DFT results

Q: What does r2SCAN+rVV10 give for C₈H₆Br₂CdN₄ in Cmcm (remark: has imaginary modes; without LO-TO splitting)?
A: The highest-frequency Γ mode without LO–TO splitting is 3217 cm^-1.

In experiments on AlO3H3 (P21/c), the highest zone-centre phonon is 3620 cm⁻¹ (gibbsite, powder, infrared spectroscopy).
Task: estimate the r2SCAN+rVV10 result for gibbsite AlO₃H₃ in P2₁/c (remark: without LO-TO splitting).
Answer: highest-frequency Γ mode without LO–TO splitting 3743 cm^-1

Q: What does r²SCAN give for BaSeF₆ in R3̄m (remark: has imaginary modes; without LO-TO splitting)?
A: The highest-frequency Γ mode without LO–TO splitting is 550 cm^-1.

Q: What does r²SCAN give for CuPrSe₂ in P2₁/c (remark: without LO-TO splitting)?
A: The highest-frequency Γ mode without LO–TO splitting is 191 cm^-1.

Q: What does r²SCAN give for MnAg₂BaS₄ in I222 (remark: without LO-TO splitting)?
A: The highest-frequency Γ mode without LO–TO splitting is 346 cm^-1.

Task: estimate the r²SCAN result for LiCu₂BP₂O₁₀H₂ in C2/c (remark: without LO-TO splitting).
Answer: highest-frequency Γ mode without LO–TO splitting 3685 cm^-1

Task: estimate the PBEsol+U result for NiCuF₅ in P1̄ (remark: without LO-TO splitting).
Answer: highest-frequency Γ mode without LO–TO splitting 651 cm^-1

Task: estimate the r²SCAN result for Sc2Zr3Fe2 in C2/m (remark: without LO-TO splitting).
Answer: highest-frequency Γ mode without LO–TO splitting 228 cm^-1

Task: estimate the r²SCAN result for CrGaLa₃S₇ in P6₃ (remark: has imaginary modes; without LO-TO splitting).
Answer: highest-frequency Γ mode without LO–TO splitting 382 cm^-1

Task: estimate the r2SCAN+U result for MnOF in C2/m (remark: without LO-TO splitting).
Answer: highest-frequency Γ mode without LO–TO splitting 757 cm^-1

Q: What does r²SCAN give for TiIn₂O₅ in Pnma (remark: without LO-TO splitting)?
A: The highest-frequency Γ mode without LO–TO splitting is 812 cm^-1.

Q: What does r2SCAN+rVV10 give for RbSb₂F₇ in P2₁/c (remark: without LO-TO splitting)?
A: The highest-frequency Γ mode without LO–TO splitting is 571 cm^-1.

Task: estimate the r²SCAN result for In₂Sr₃F₁₂ in P4/mbm (remark: without LO-TO splitting).
Answer: highest-frequency Γ mode without LO–TO splitting 489 cm^-1

Q: What does r2SCAN+rVV10 give for BiAl₂P in I4̄2d (remark: without LO-TO splitting)?
A: The highest-frequency Γ mode without LO–TO splitting is 420 cm^-1.

Task: estimate the r2SCAN+U result for TiNiCa₃O₆ in R3̄c (remark: without LO-TO splitting).
Answer: highest-frequency Γ mode without LO–TO splitting 705 cm^-1

Q: What does r2SCAN+U give for Ta₂FeZn₂O₈ in C2/c (remark: without LO-TO splitting)?
A: The highest-frequency Γ mode without LO–TO splitting is 844 cm^-1.